Simulation summary

Calculations on Al2Ga2P3As (space group Amm2) with GFN1-xTB (tight binding) yield a formation energy referenced to the Amm2 phases of Ga4P3As and Al4P3As of -43.20 meV atom⁻¹.
With PBEsol, we obtain for a (11-20)-oriented surface of ordered Cd0.5Zn0.5Se (space group P3m1) (4.1 Å slab) a VBM depth below vacuum of 5.98 eV.
With LDA, we obtain for a (11-20)-oriented surface of Ca2Zn2S3Se (space group P3m1) (8.3 Å slab) (remark: doubtful: it includes the strain energy of another functional's geometry) a surface energy σ of 0.48 J m⁻².
Calculations on an isolated sheet of C4As3PTe2 with PBE (remark: doubtful: it includes the strain energy of another functional's geometry) yield an E_f of 0.85 eV atom⁻¹.
Calculations on TiMo (space group Pm-3m) with PBEsol yield a unit-cell edge length a of 3.126 Å.
With PBEsol, we obtain for MgV2O6 (space group C2/m) a shortest interatomic distance d_min of 1.632 Å.
With LDA, we obtain for LaCu2InO4 (space group C2/m) (remark: doubtful) a directionally averaged hole effective mass (harmonic mean) of 2.885 m₀.
Calculations on Ge substituting for Ga in InGa2P3 (space group I-4m2) (1 in 10) with PBEsol yield a substitution energy of 1.55 eV.
Calculations on a (10-10)-oriented surface of MgScPtSi (space group P63mc) (3.7 Å slab) with PBEsol yield a calculated bandgap of 0.00 eV.
With PBEsol, we obtain for a (001)-oriented surface of CrSi (space group P213) (11.4 Å slab) (remark: doubtful) a surface energy σ of 2.50 J m⁻².
Calculations on cubic SrZrO3 (space group Pm-3m) with PBE yield a B_0 of 154 GPa. Measurements on SrZrO3 (Pnma) find a bulk modulus of 157 GPa (powder, quoted from McKnight et al. and Knight and Bull).
With LDA, we obtain for an isolated sheet of yellow TlI (N = 4 layers) an EA of 3.39 eV. In experiments on TlI (Cmcm), the electron affinity is 3 eV (p-type).